DFT results

1. C1 Lu2 P2 Sr2 in P-6m2, No. 187, Vac_C×, -0.75% biaxial strain in the (0001) plane of the ordered structure, 28-atom supercell: PBEsol density of electronic states g(E) within roughly 0.4 eV on either side of the Fermi level 0.396 states/eV per atom
2. disodium cyanamide in C2/m, No. 12, (010) slab, t_film = 14.8 Å: PBEsol surface energy per unit area 0.31 J/m^2
3. Cr3Si-type Nb3Pt, W_Pt, 1-in-8 replacement: BEEF-vdW (remark: doubtful: it includes the strain energy of another functional's geometry) substitutional energy 0.97 eV
4. Co2 Ir1 Ni3 Rh2 in Fmmm, No. 69: PBEsol density of electronic states g(E) within roughly 0.4 eV on either side of the Fermi level 1.421 states/eV per atom, spin polarization P close to the Fermi level -27.43 %, max. atomic spin moment ms 1.542 μB, E_mix (ref. IrRh2Ni5 and IrRh2Co5, both I4/mmm) -3.796 meV/atom
5. Ag1 In1 in P6/mmm, No. 191: r2SCAN+D3(BJ)-ATM density of electronic states g(E) within roughly 0.4 eV on either side of the Fermi level 0.338 states/eV per atom
6. Al8 C3 N4 in R-3m, No. 166, Li_Al (next to 1 C and 3 N), 1-in-24 replacement: optPBE-vdW (remark: doubtful: it includes the strain energy of another functional's geometry) substitutional energy 2.73 eV
7. Ga5 In1 S6 in P3m1, No. 156, Ge_In, 1-in-4 replacement: MS-B86bl (remark: doubtful: it includes the strain energy of another functional's geometry) substitutional energy 1.41 eV
8. Ag2 Se4 Tl2 U1 in C2/m, No. 12: PBEsol unit-cell parameter a 14.56 Å, unit-cell parameter b 4.171 Å, c lattice constant 9.369 Å, ρ_calc 8.729 g/cm3, mean nearest-neighbor separation 2.764 Å, conventional unit cell angle β 128.0 degrees [lab value: a = 14.492, b = 4.23, c = 9.475 Å (100 K, X-ray diffraction, on the paper's own axes)]
9. GaTaO4 in I41md: LDA (remark: doubtful: it includes the strain energy of another functional's geometry) formation energy -2.78 eV/atom
10. Cl6 Na2 Sn1 Sr1 in R3, No. 146, Ca_Na (site 1 of 2), 1-in-8 replacement: PBEsol substitutional energy 0.04 eV
11. Hf6PdIn2 in P-62m, neutral In vacancy, 27-atom cell: PBEsol density of electronic states g(E) within roughly 0.4 eV on either side of the Fermi level 1.006 states/eV per atom
12. uranium nitride chloride in P4/nmm, No. 129, C_N, 1-in-8 replacement: PBEsol unit-cell parameter a 3.812 Å, c lattice constant 6.974 Å, ⟨d⟩ from the doped site to its 4 NNs 2.230 Å, ΔV_atom/V_atom -0.093 %
13. Ag3 Pt1 in P-6m2, No. 187: PBEsol density of electronic states g(E) within roughly 0.4 eV on either side of the Fermi level 0.341 states/eV per atom, Voigt–Reuss–Hill shear modulus 50.25 GPa, E_VRH 136.0 GPa, elastic stiffness constant C11 253.0 GPa, elastic stiffness constant C12 129.6 GPa, elastic stiffness constant C13 96.54 GPa
14. Bi2 Ru1 Sc6 in P-62m, No. 189, Vac_Bi×, 27-atom supercell, elemental reference states: PET-MAD-S 1.6 (machine-learned potential) E_form 3.50 eV
15. Ca3Au4Ge2 in C2/m: HSE06 density of electronic states g(E) within roughly 0.2 eV on either side of the Fermi level 0.362 states/eV per atom
16. Cu1 Mg1 P2 Y1 in P3m1, No. 156, (11-20) slab, t_film = 8.0 Å: HSE06 computed Eg 1.37 eV
17. Nb1 Pt1 Sn2 Te8 in P2/m, No. 10: rev-vdW-DF2 average volume per atom 29.4 Å³ per atom
18. TaPt in Pmma: r2SCAN average volume per atom 16.2 Å³ per atom
19. Mo1 Pt2 Se8 V1 in P2, No. 3, Va_Pt× (site 1 of 2), 24-atom supercell, elemental reference states: r2SCAN+rVV10 E_form 2.41 eV
20. Mg1 Pd1 Y1 in Pnma, No. 62: PET-MAD-S 1.6 (machine-learned potential) K0 64 GPa
21. Ga2 Ru1 Y6 in P-62m, No. 189: PBEsol density of electronic states g(E) within roughly 0.2 eV on either side of the Fermi level 1.170 states/eV per atom, Voigt–Reuss–Hill shear modulus 21.59 GPa, E_VRH 58.28 GPa, elastic stiffness constant C11 86.67 GPa, elastic stiffness constant C12 49.08 GPa, elastic stiffness constant C13 56.16 GPa
22. cubic hafnium(IV) nitride in I-43d, No. 220, Li_Hf, 1-in-12 replacement: BEEF-vdW (remark: doubtful) total magnetic moment per cell 0.255 μB, max. atomic spin moment ms 0.038 μB
23. Ge2 S1 Sb4 Te7 in Pm, No. 6, two-dimensional crystal, 1-layer-thick film: PBEsol (remark: doubtful) electron affinity (EA) 4.84 eV
24. chalcopyrite AgAlS2 in I-42d: PBEsol+D3 Voigt–Reuss–Hill shear modulus 18.39 GPa, E_VRH 51.23 GPa, elastic stiffness constant C11 101.9 GPa, elastic stiffness constant C12 71.65 GPa, elastic stiffness constant C13 72.00 GPa, elastic stiffness constant C33 85.87 GPa
25. Ca1 Co2 P2 in P4/nmm, No. 129, (100) slab, t_film = 7.7 Å: r2SCAN density of electronic states g(E) within roughly 0.2 eV on either side of the Fermi level 0.744 states/eV per atom
26. Si4 Ti1 W1 in C2/m, No. 12: LDA (VWN) density of electronic states g(E) within roughly 0.4 eV on either side of the Fermi level 0.442 states/eV per atom
27. Cr1 O8 Sb1 Sc2 in Cmmm, No. 65, Sb_Sc×, calculated in a cell of 24 atoms: DSH (remark: doubtful) computed widest band gap in the vicinity of the Fermi level 2.632 eV
28. Al1 H6 Li1 Rb2 in Fm-3m, No. 225, (110) slab, t_film = 8.4 Å: r2SCAN+D4+SOC ionisation energy 4.48 eV
29. Ba1 Nb5 O8 in P4/m, No. 83: PBEsol+DMFT largest paramagnetic-state d-shell local moment at long times 0.076 μB, instantaneous d-shell moment (maximum over sites) 1.541 μB
30. Al8 Pd7 Si1 in I4/mmm, No. 139, small pair separation: HSE06 (remark: doubtful: it includes the strain energy of another functional's geometry) pair binding energy (negative = bound) 0.503 eV
31. Fe4 Sc1 Ta1 in F-43m, No. 216, Ta_Sc×, calculated in a cell of 24 atoms: r2SCAN average nearest-neighbor outward relaxation at the defect site -0.015 Å, maximum host-atom displacement Δr_max 0.024 Å
32. Cs3 F1 H2 in Immm, No. 71, (001) slab, t_film = 6.5 Å: LDA (remark: doubtful: it includes the strain energy of another functional's geometry) surface energy per unit area 0.29 J/m^2